HSE06 run on orthorhombic Ba3Au(110) surface (Cmcm), t_film = 12.6 Å (remark: doubtful: it includes the strain energy of another functional's geometry) finished: surface energy = 0.40 J/m2
PBEsol run on tetragonal Mg3Sc4Cu (P4/mmm), Li_Mg (13-fold site), site fraction 1/12 finished: substitution energy = 0.53 eV
optPBE-vdW run on VCoSi (Pnma), (001) surface, 13.5 Å film finished: work function = 4.46 eV
MS-B86bl run on K2NiF4-type potassium tetrafluorocobaltate(II), (001) surface plane, t_film = 19.6 Å finished: magnetic moment = 0.43 μB/atom
r²SCAN run on rhombohedral ordered CdAl0.25Ga0.75BiTe (R3m) finished: density = 6.282 g/cm³, mean distance to the nearest neighbour = 2.740 Å, lattice constant a = 9.080 Å, lattice constant c = 22.57 Å, mean distance from Ga to its 4 nearest neighbours = 2.742 Å, mean distance from Al to its 4 nearest neighbours = 2.739 Å
LDA run on cubic RuPd7 (Fm-3m), Mo_Ru, site fraction 1/4 (remark: doubtful: it includes the strain energy of another functional's geometry) finished: substitution energy = -0.97 eV
HISS run on orthorhombic Ti3Ga (Pmmn) finished: density of states within about 0.2 eV of the Fermi level = 0.466 states/eV per atom
HSE06 run on monoclinic MgSc2TaN4 (P2/m), neutral v_N (next to 2 Mg, 3 Sc and 1 Ta), 32-atom cell, chemical potentials of the pure elements (remark: doubtful: it includes the strain energy of another functional's geometry) finished: formation energy = 3.84 eV
vdW-DF3-opt2 run on tetragonal Ti4TaRu5 (P4/mmm) (remark: doubtful: it includes the strain energy of another functional's geometry) finished: formation energy = -0.68 eV/atom
HISS run on triclinic V2Ni13(100) surface (P-1), t_film = 8.5 Å finished: computed band gap = 0.00 eV
r²SCAN run on WRh2Cu, slab cut parallel to the (100) plane, film thickness ca. 8 Å, Miller indices {110} in the underlying tetragonal lattice, Ag substitution at the outermost Cu positions finished: work function = 4.87 eV
LDA run on monoclinic ordered In0.6Ga0.4P0.4Sb0.6 (C2), neutral v_Ga, 30-atom supercell finished: computed gap between filled and empty levels = 0.000 eV
PBEsol run on rhombohedral MgIn2SnO6 (R3) finished: bulk modulus = 156 GPa
BEEF-vdW run on Ti2IrRhCo2Al2 (P-4m2), Cu substituting for Co (site 1 of 2), 1 in 8 (remark: doubtful: it includes the strain energy of another functional's geometry) finished: substitution energy = 0.60 eV
HSE06 run on tetragonal Mg4Sc5Au (P4/mmm), neutral v_Sc (site 1 of 3), 40-atom supercell finished: density of states within about 0.4 eV of the Fermi level = 0.692 states/eV per atom
PBEsol run on tetragonal ZrAuGe2(101) surface (P4/nmm), t_film = 14.4 Å finished: work function = 4.84 eV
MN12-SX run on Cu2ZnSiS4 (Fmm2) finished: computed band gap = 2.58 eV [experiment: Cu2ZnSiS4 (orthorhombic, wurtzite-derived, Pmn21): band gap 3.04 eV]
r²SCAN run on monoclinic ordered CuAl0.5Ga0.5Br4 (C2) finished: electron effective mass = 0.53 m_e
PET-OMat-S+D3(BJ) (machine-learned potential) run on monoclinic NbTeBr3 (P2/c), neutral Nb_Te, 40-atom cell, chemical potentials of the pure elements finished: formation energy = 0.65 eV
r²SCAN+rVV10 run on trigonal Li2ReBr6 (P-31m), two-dimensional structure, 2-layer slab (remark: not the ground state) finished: magnetic moment = 0.33 μB/atom
HSE06 run on perovskite cadmium metastannate, substitutional vanadium impurity at the Sn site, site fraction 1/8 (remark: doubtful) finished: computed widest gap near the Fermi level = 2.158 eV [experiment: undoped CdSnO3 (Pnma): band gap 3.0 eV (powder)]
PBEsol run on tetragonal praseodymium oxytelluride(100) surface (I4/mmm), t_film = 7.9 Å finished: magnetic moment = 0.80 μB/atom
HSE06 run on monoclinic barium titanium oxide (P21/m) finished: shortest distance between two atoms = 1.745 Å
r²SCAN run on tetragonal YAgCu(110) surface (I4mm), t_film = 7.5 Å finished: computed band gap = 0.00 eV
HSE06 run on trigonal AlNbCN (P3m1), neutral N_Al (next to 4 C), 36-atom supercell finished: density of states within about 0.4 eV of the Fermi level = 0.133 states/eV per atom
PBEsol run on Mn3FePt4Ni5 (Cm) (remark: not the ground state) finished: formation energy = -0.13 eV/atom
r²SCAN+D4+SOC run on monoclinic Sb2SeTe2 (P21/m), neutral v_Se, 40-atom cell, chemical potentials of the pure elements (remark: doubtful: it includes the strain energy of another functional's geometry) finished: formation energy = 1.46 eV
r²SCAN+SOC run on orthorhombic Ba6Mg2In(100) surface (Fmmm), t_film = 12.1 Å finished: work function = 2.50 eV
r²SCAN run on rhombohedral AuAlS2 (R-3m) finished: volume = 19.4 Å³/atom
r²SCAN run on tetragonal HfNi4P2 (P42/mnm), neutral v_P, 28-atom cell, chemical potentials of the pure elements finished: formation energy = 3.40 eV
r²SCAN+rVV10 run on TiWNiCu (P4mm), Pt substituting for Cu, 1 in 8 (remark: doubtful) finished: net spin moment of the cell = 6.412 μB
PET-MAD-S 1.6 (machine-learned potential) run on hexagonal Hf4GePN2 (P-6m2) finished: formation energy = -1.42 eV/atom